Simulation summary

At the DFT-r2SCAN level, LiRhSeS (space group R3m) shows a total magnetic moment per atom of 0.0 Bohr magnetons per atom.
At the DFT-r2SCAN level, cubic AlF$_3$ shows an enthalpy of formation of -3.9 eV per atom. In the lab, AlF3 (R-3c) shows a formation enthalpy of -1510 kJ/mol, or -3.913 eV/atom (298 K, Kubaschewski thermochemical tables).
According to DFT-r2SCAN, MoOsAlSi2 (space group I4mm) has a mass density of 9.06 g cm⁻³, a cohesive energy E$_c$ of 5.74 eV per atom and a DOS at the Fermi level of 0.408 per eV per atom.
According to r2SCAN+rVV10, ordered Hg$_{0.5}$Zn$_{0.5}$BeTe$_2$ (space group I$\bar{4}$) has an enthalpy of formation of -0.4 eV per atom.
According to r2SCAN+rVV10, FeSbSe (space group P2$_1$/c) has a bulk modulus B$_0$ of 123 GPa.
According to DFT-r2SCAN, CsTi2As2O (space group Pmmn) has a volume per atom of 28 Å3/atom.
According to DFT-r2SCAN, Sc$_{15}$VRu$_8$Pt$_8$ (space group F$\bar{4}$3m) has an enthalpy of formation of -1.0 eV per atom.
According to PET-MAD, on structures that it relaxed and DFT didn't, SrRu$_2$P$_2$(001) surface (space group I4/mmm) (remark: on (001), next to P and Sr) has an energy barrier for dissociating gaseous H$_2$ on the surface from a machine learning force field (MLFF), with structures optimised by the same model of 0.95 eV, a transition-state energy E$_{TS}$ for dissociative adsorption of H$_2$ (ML force field for both relaxation and energies) of 0.95 eV and a dissociative adsorption energy of H$_2$ with fragments on neighboring sites, relaxed and evaluated with a machine-learned potential of 0.91 eV.
At the r2SCAN+rVV10 level, AgCu$_2$SbSe$_4$ (space group I$\bar{4}$2m) shows an enthalpy of formation of -0.2 eV per atom.
According to r2SCAN+rVV10, the (321) surface of Zn15SnTe16 (space group I-43m) (remark: perhaps lowered by a distortion) has a surface formation energy of 0.5 J/m^2.
At the DFT-r2SCAN level, Cs$_2$Zn$_3$Sn$_2$S$_8$ (space group C2) shows a bulk modulus B$_0$ of 41 GPa.
According to DFT-r2SCAN, Cu$_{24}$Al$_7$Pb(100) surface (space group Fm$\bar{3}$m) has a surface formation energy of 1.6 J/m^2.